orthorhombic Mo2W3Si10 [Fmmm, #69]
functional: GGA-PBE
DOS within ~0.4 eV of EF: 0.124 states/eV per atom

hexagonal Bi4Co6Li [P-6m2, #187]
functional: WC
remark: doubtful: the average over energy may be far from the value at the Fermi level itself, and can even change the other way
DOS within ~0.4 eV of EF: 1.050 states/eV per atom

rhombohedral SnZn2GeO6 [R3, #146]
functional: GGA-PBEsol
VRH shear modulus G: 88.85 GPa
modulus of elasticity (Hill average): 232.1 GPa
elastic constant C11: 352.8 GPa
elastic constant C12: 160.7 GPa
elastic constant C13: 126.8 GPa

InGa3Al2P6 [Cm], +0.8% biaxial strain in the (100) plane
functional: HSE06@PBE
theoretical electronic band gap: 2.13 eV

monoclinic Fe3MnB4 [Pm, #6], +2% biaxial strain in the (001) plane, other dimensions held
functional: DFT-LDA
DOS within ~0.2 eV of EF: 0.670 states/eV per atom
spin polarization around the Fermi energy: -68.74 %
highest spin magnetic moment among all atomic sites: 1.605 μB

monoclinic SnGeSi4O12 [C2, #5]
functional: SevenNet-0 (machine-learned potential)
E_f: -2.38 eV/atom

NbIrS4, nanosheet
functional: GGA-PBE
ionization potential: 5.08 eV

tetragonal BiSe3 [P4/mmm, #123]
functional: PBE+D4
bulk modulus B0: 65 GPa

tetragonal NbTiCN [P4/mmm, #123]
functional: MS2
V/N: 10.5 A^3/atom

zinc-blende SiGe [F-43m, #216], +1.2% biaxial strain in the (110) plane
functional: GGA-PBE
V/N: 22.5 A^3/atom

CsAu2I3 [Cmcm]
functional: HSE06@PBE
theoretical Eg^dir: 2.371 eV

wurtzite BP, +1% biaxial strain in the (0001) plane, other dimensions held
functional: PBE0
theoretical Eg^dir: 4.322 eV
measured: BP (F-43m): smallest direct gap 4.25 eV (film, photo- and electroreflectance)

wurtzite CdSe, +1.5% uniaxial strain along [11-20]
functional: HSE06@PBE
theoretical Eg^dir: 1.498 eV
measured: unstrained CdSe (hexagonal, P63mc): band gap 1.74 eV

orthorhombic MoWSi4 [Cmme, #67], -1% biaxial strain in the (010) plane
functional: GGA-PBEsol
V/N: 13.2 A^3/atom

tetragonal Na2KPS4 [I-42m, #121]
functional: DFT-LDA
hole effective mass (harmonic mean over directions): 1.257 mₑ
elastic constant C11: 62.95 GPa
elastic constant C12: 20.65 GPa
elastic constant C13: 17.89 GPa
elastic constant C33: 36.69 GPa

orthorhombic HfGeO4 [Pmmm, #47]
functional: GGA-PBE
electron effective mass m*: 0.26 mₑ

Sn2Hf2TeS3Se4, nanosheet, +2% biaxial strain in its plane
functional: r²SCAN
CBM depth below vacuum: 5.73 eV

trigonal TaBiCs4F12 [P-3m1, #164]
functional: PET-MAD-S 1.6+D3(BJ) (machine-learned potential)
V/N: 20.7 A^3/atom

orthorhombic Zn2Mg2S3Se [Amm2, #38], -2% biaxial strain in the (100) plane
functional: PET-OMat-S+D3(BJ) (machine-learned potential)
strain energy: 6.089 meV atom⁻¹
avg. in-plane stress (+ = tension): -2.247 GPa

rhombohedral Al2PAs [R3m, #160]
functional: HSE
theoretical electronic band gap: 2.07 eV

orthorhombic TiZrSi2 [Pmmm, #47], at 4 GPa
functional: GGA-PBEsol
DOS within ~0.2 eV of EF: 0.496 states/eV per atom
average electron speed at the Fermi level: 4.921 10⁵ m/s

rhombohedral Pb5Si3 [R3m, #160]
functional: PET-OMat-S (machine-learned potential)
remark: without LO-TO splitting
ω_max(Γ): 270 cm^-1

MnP-type NiSi [Pnma], -2% uniaxial strain along [001]
functional: GGA-PBE
DOS within ~0.2 eV of EF: 0.265 states/eV per atom
strain energy: 2.192 meV atom⁻¹
uniaxial stress (tension positive): -2.875 GPa

monoclinic NiCo6W3Nb3 [Cm, #8]
functional: PET-OMat-S (machine-learned potential)
bulk modulus B0: 224 GPa

rhombohedral AlAg [R-3m, #166], +2.4% biaxial strain in the (0001) plane
functional: GGA-PBEsol
(0001) out-of-plane strain: -1.499 %

tetragonal TiZrPb2O6 [I4mm, #107], +1.5% uniaxial strain along [001], other dimensions held
functional: GGA-PBE
average distance from each atom to its closest neighbor: 2.050 Å
shortest Ti–neighbor distance in the first coordination shell: 1.792 Å
longest Ti–X distance (X = first-shell neighbor): 1.997 Å

ZrSnGe2O8 [P2/m]
functional: GGA-PBEsol
average distance from the Zr site to its 6 nearest neighbors: 2.076 Å

Mo2SSe3, nanosheet, +0.8% uniaxial strain along a shortest lattice vector
functional: GGA-PBE
remark: doubtful
ionization potential: 5.32 eV

orthorhombic Ni3Cs2P2I2 [Fmm2, #42], at 2 GPa
functional: GGA-PBEsol
remark: doubtful
electron effective mass m*: 0.69 mₑ

Pb3NAs [Pnma]
functional: PET-OMat-S (machine-learned potential)
remark: doubtful: it relaxed to a cell whose proportions differ from the given one's by over 8%
V/N: 25.0 A^3/atom

trigonal Mg3HgS2Te2 [P3m1, #156]
functional: GGA-PBEsol
density ρ: 4.350 g/cm3
average distance from each atom to its closest neighbor: 2.568 Å
a: 4.313 Å
unit-cell edge length c: 28.09 Å
average distance from the Mg site to its 4 nearest neighbors: 2.654 Å

orthorhombic Sn2SSe [Pmm2, #25], -1% biaxial strain in the (001) plane
functional: GGA-PBE
a: 4.151 Å
length of lattice vector b: 5.901 Å
unit-cell edge length c: 4.329 Å
density ρ: 5.456 g/cm3
average distance from each atom to its closest neighbor: 2.844 Å
shortest Sn–neighbor distance in the first coordination shell: 2.770 Å